Formula	Symmetry	System	Method	Remark	Result	experimental value
rock salt indium nitride	-	cell parameters taken from HfN	r2SCAN	-	aggregate shear-wave velocity VS 3.951 km s⁻¹; θD^el 581.2 K	unstrained InN (P63mc): Debye temperature 660 K (298 K)
tetragonal Ag2ZnSiTe4	I-42m	-	HSE06	doubtful: it includes the strain energy of another functional's geometry	formation energy -0.3 eV/atom	-
orthorhombic VFe2Pd6	Fmmm	ε_[001] = -3%, uniaxial	PBEsol	doubtful	unit-cell parameter a 3.882 angstrom; b-axis length 11.34 angstrom; c 11.15 angstrom; ρ_calc 10.84 g cm⁻³; average nearest-neighbour interatomic distance 2.581 angstrom; minimum first-shell coordination distance d_min of Pd 2.580 angstrom	-
tetragonal Ni3Li	I4/mmm	-	PBEsol+DMFT	-	calculated E_gap 0.0 eV	-
rhombohedral In4Si3GeO14	R-3m	-	MACE-MPA-0 (machine-learned potential)	-	VRH shear modulus G 87.99 GPa; isotropic Young's modulus in the Voigt–Reuss–Hill (VRH) scheme 231.6 GPa; elastic stiffness constant C11 357.8 GPa; elastic stiffness constant C12 162.3 GPa; elastic stiffness constant C13 171.4 GPa; elastic stiffness constant C33 220.4 GPa	-
rhombohedral Mg2RhAl3	R-3m	-	PBEsol	-	frequency of the lowest Γ-point optical mode (negative values denote imaginary frequencies) 97.04 cm-1	-
C6H18BGaO	P21/c	-	PET-OMAD-S+D3(BJ) (machine-learned potential)	-	cell volume per atom 8 Å^3/atom	volume 9.26 Å³/atom (190 K, diffraction)
zinc blende beryllium telluride	-	under biaxial strain of +1.6% in the (111) plane	PBEsol	-	average electron effective mass 0.35 m_e	-
Zr2Hf2S7Se	Cm	at 4 GPa	PBEsol	-	calculated E_gap 0.0 eV	-
orthorhombic TaMo6	Fmmm	-	r2SCAN	-	ρ_calc 11.27 g cm⁻³; average nearest-neighbour interatomic distance 2.720 angstrom; unit-cell parameter a 3.168 angstrom; b-axis length 4.496 angstrom; c 31.30 angstrom; shortest distance between molybdenum and a neighbouring atom 2.712 angstrom	-
rhombohedral AgIn4I5	R-3m	-	PBEsol	-	θD^el 102.3 K	-
rhombohedral Co4Cu	R-3m	-	MACE-MPA-0 (machine-learned potential)	-	formation energy 0.0 eV/atom	-
Nb2WReS8	Pm	-	PET-OMat-S (machine-learned potential)	doubtful: it includes the strain energy of another functional's geometry	E_rel (reference: Pmm2 ordering, 0% unlike pairs) -100.9 meV atom⁻¹	-
monoclinic Ga4NP2As	Cm	ε_[001] = -3%, uniaxial	SOGGA	-	E_strained − E_unstrained 7.100 meV atom⁻¹; uniaxial tensile stress (negative in compression) -4.099 GPa	-
orthorhombic Cu2HgGeS4	Ama2	-	r2SCAN	-	cell volume per atom 20 Å^3/atom	Cu2HgGeS4 (I-42m): volume 19.84 Å³/atom (diffraction)
monoclinic SrPdIn3Ga	Cm	ε_[010] = -1%, uniaxial	r2SCAN	-	cell volume per atom 23 Å^3/atom	-